YGaN2 (space group P3m1), under biaxial strain of -0.75% in the (11-20) plane by PBEsol → lattice parameter a 3.507 angstrom, c-axis length 5.409 angstrom, ρ 5.338 g/cc, mean distance to the closest neighbouring atom 2.012 angstrom, d_min(N–first shell) 1.911 angstrom, first-shell N bond distance (max.) 2.303 angstrom
WC-type MoC, under 10 GPa by PET-OMAD-S (machine-learned potential) → mean atomic volume 9.9 Å3/atom
CuGaSe2 (space group R-3m) by r2SCAN → formation energy from the elements -0.30 eV/atom; vs measured: CuGaSe2 (I-42d): formation enthalpy -316.6 kJ/mol
L12 Pt3In by PBEsol → mean atomic volume 15.9 Å3/atom; vs measured: volume 15.86 Å³/atom (diffraction)
AlN by PBE+D3(BJ) → mean atomic volume 10.4 Å3/atom; vs measured: volume 10.43 Å³/atom (diffraction)
MgZn2S3 (space group I-4m2) by PBEsol → theoretical minimum direct band gap 2.389 eV
zincblende CdSe by r2SCAN → formation energy from the elements -0.75 eV/atom; vs measured: CdSe (P63mc): formation enthalpy -32.6 kcal/mol (300 K)
CaCu5-type YCu5 (space group P6/mmm) by PET-OMAD-S (machine-learned potential) → mean atomic volume 14.3 Å3/atom; vs measured: volume 14.81 Å³/atom (diffraction)
Cu3Ni (space group P-6m2) by PET-OMAD-S (machine-learned potential) → mean atomic volume 11.0 Å3/atom
hcp Mg (space group P63/mmc), under biaxial strain of +4.5% in the (10-10) plane by PBEsol → density of states within about 0.2 eV of the Fermi energy 0.426 states/eV per atom, Fermi velocity averaged over the Fermi surface 9.813 10⁵ m/s, free-carrier plasma energy averaged over all directions 7.944 eV, directionally averaged resistivity–mean free path product 9.406 10⁻¹⁶ Ω m², average in-plane stress (tensile positive) 2.284 GPa
half-Heusler NbRuSb by PET-OMAD-S (machine-learned potential) → Poisson's ratio (Hill) 0.338, polycrystalline longitudinal elastic wave velocity v_l 5.219 km/s, polycrystalline transverse sound velocity 2.585 km/s, elastic-constant Debye temperature T_D 323.0 K
B2 OsAl by rSCAN → mean atomic volume 13.5 Å3/atom